Computed values

AM05 predicts that YbAl2 (space group Fd-3m) has an average volume per atom of 20 Å3/atom. an optimally tuned hybrid with spin-orbit coupling gives Bi2Hg3S2Cl8 (space group No. 12) (structure relaxed with r2SCAN+rVV10) a theoretical energy band gap of 4.2 eV. In the lab, it shows a band gap of 3.26 eV (optical measurement). HSEsol predicts that alpha-V2C has an average volume per atom of 10 Å3/atom. Experiment gives it a volume of 10.99 Å³/atom (diffraction). LDA gives LiGaO2 (space group Pna21) (remark: of the electrons alone, at long wavelengths) a refraction index of 1.83 and an optical birefringence of 0.0351. Measurements on it find a refractive index of 1.7351 (single crystal, at 580 nm, least principal value). PBE+D3 predicts that cubic Laves phase LaAl2 (space group Fd-3m) has an average volume per atom of 22 Å3/atom. HSE06 with spin-orbit coupling predicts that rock salt SrSe (space group No. 225) (structure relaxed with r2SCAN+rVV10) has a theoretical energy band gap of 2.9 eV. In experiments on it, the optical gap is 3.73 eV (NaCl type, 300 K, absorption edge). vdW-DF-cx gives Cs2AgBiBr6 (space group No. 225) (remark: without LO-TO splitting) a highest-frequency Γ mode without LO–TO splitting of 175 1/cm. Experiment gives it a highest zone-centre phonon of 177 cm⁻¹ (by Raman spectroscopy, on a single crystal). r2SCAN+rVV10, corrected for spin-orbit coupling predicts that Tl3TaS4 (space group No. 217) has an enthalpy of formation of -0.7 eV atom⁻¹. HSE06+D3 predicts that tetragonal LaC2 (space group I4/mmm) has a length of lattice vector a of 3.888 angstrom and a lattice constant c of 6.502 angstrom. In experiments on it, a = 3.935, c = 6.571 Å (α, tetragonal CaC2 type). BEEF-vdW gives rhombohedral Sm a length of lattice vector a of 3.661 angstrom and a lattice constant c of 26.408 angstrom. In the lab, it shows a = 3.629, c = 26.207 Å (α, 298 K). PBE0 gives Co2MnGe (space group Fm-3m) a Co spin magnetic moment ms of 1.69 μ_B and a Mn spin magnetic moment ms of 3.88 μ_B. Experiment gives it an ordered moment of 0.75 μB (for Co, spin moment, neutron scattering) and an ordered moment of 3.61 μB (for Mn, spin moment, neutron scattering). optB88-vdW predicts that rock salt SrTe (space group No. 225) has a length of lattice vector a of 6.678 angstrom. As measured, it has a = 6.659 Å (rock-salt (B1)). rev-vdW-DF2 predicts that 2-MnP4 (space group No. 2) has an average volume per atom of 15 Å3/atom. Experiment gives MnP4 (P-1) a volume of 14.61 Å³/atom (diffraction). r2SCAN+D4 gives wurtzite GaN (space group P63mc) a static relative permittivity of 10. As measured, GaN (P63mc) has a static permittivity of 9.9 (2H). evGW0 gives K2Sn2S5 (space group No. 15) (structure relaxed with r2SCAN+rVV10) a theoretical Eg^dir of 3.16 eV. rVV10 gives AlB2-type MnB2 a length of lattice vector a of 2.995 angstrom and a lattice constant c of 2.964 angstrom. Experiment gives it a = 3.005, c = 3.038 Å (diffraction). revPBE+D3 gives CuNb3O8 (space group No. 14) an average volume per atom of 12 Å3/atom. Experiment gives it a volume of 11.67 Å³/atom (diffraction). BEEF-vdW gives Na2Zn3(SeO3)4 (space group No. 15) an enthalpy of formation of -1.2 eV atom⁻¹. r2SCAN gives orthorhombic FeSe2 an isotropic shear modulus of 102 GPa, an effective isotropic Young modulus Y of 240 GPa, a Poisson's ratio (polycrystalline average) of 0.180, an elastic constant C11 of 248 GPa, an elastic constant C12 of 41.9 GPa and an elastic constant C13 of 81.3 GPa. PET-OMat (a learned potential that was trained on PBE), at its own relaxed structure and not DFT's gives Sc2Al (space group No. 194) an average volume per atom of 21 Å3/atom. PET-OMATPES (a learned potential that was trained on r2SCAN), at its own relaxed structure and not DFT's gives NaI (space group No. 225) an enthalpy of formation of -1.5 eV atom⁻¹. When it is measured, the formation enthalpy is -69 kcal/mol (rock salt). an optimally tuned hybrid with spin-orbit coupling gives tetragonal TlS (space group I4/mcm) (on the r2SCAN+rVV10 structure) a theoretical Eg^dir of 1.33 eV. In experiments on TlS (TlS II, α-NaFeO2 type, R-3m), the optical gap is 1.0 eV (298 K, metastable high-pressure phase, measured at ambient pressure; approximate, ±0.1 eV, optical absorption). vdW-DF-cx predicts that BaMn2Sb2 (space group I4/mmm) has an average volume per atom of 26 Å3/atom. PBE0 predicts that Cs2TeI6 (space group Fm-3m) has a theoretical energy band gap of 2.6 eV. When it is measured, the band gap is 1.5 eV (powder, 300 K, UV-vis absorption). HSE06 predicts that Ag2GeS3 (space group No. 36) (r2SCAN-optimized structure) has a theoretical Eg^dir of 1.80 eV. Experiment gives Ag2GeS3 (Cmc21) a smallest direct gap of 2.13 eV (powder, UV-vis diffuse reflectance). PBEsol predicts that KEuGeS4 (space group P21) has a length of lattice vector a of 6.589 angstrom, a b-axis length of 6.503 angstrom, a lattice constant c of 8.673 angstrom and a β of 107.67 degrees. BEEF-vdW gives L12 FePt3 an enthalpy of formation of -0.2 eV atom⁻¹. Experiment gives it a formation enthalpy of -82.6 kJ/mol (give or take 0.024). HSE06 gives SrB4O7 (space group No. 31) a length of lattice vector a of 10.728 angstrom, a b-axis length of 4.424 angstrom and a lattice constant c of 4.232 angstrom. In the lab, it shows a = 10.706, b = 4.431, c = 4.237 Å (diffraction, on the paper's own axes). G₀W₀@HSE06 gives NaB15 (space group No. 74) (structure from HSE06 relaxation) a theoretical Eg^dir of 0.87 eV. B3LYP gives B2 LaMg (space group No. 221) an average volume per atom of 32 Å3/atom. As measured, it has a volume of 31.17 Å³/atom (diffraction). PET-OMAD, Reuss's bound at 300 K, on a structure that the potential relaxed and DFT didn't gives corundum (Al2O3) a K0 of 226 GPa. In the lab, Al2O3 (R-3c) shows a bulk modulus of 250 GPa (corundum). r2SCANh gives Tl2Hg3Se4 (space group No. 15) a length of lattice vector a of 12.277 angstrom, a b-axis length of 6.943 angstrom, a lattice constant c of 13.687 angstrom and a β of 115.23 degrees.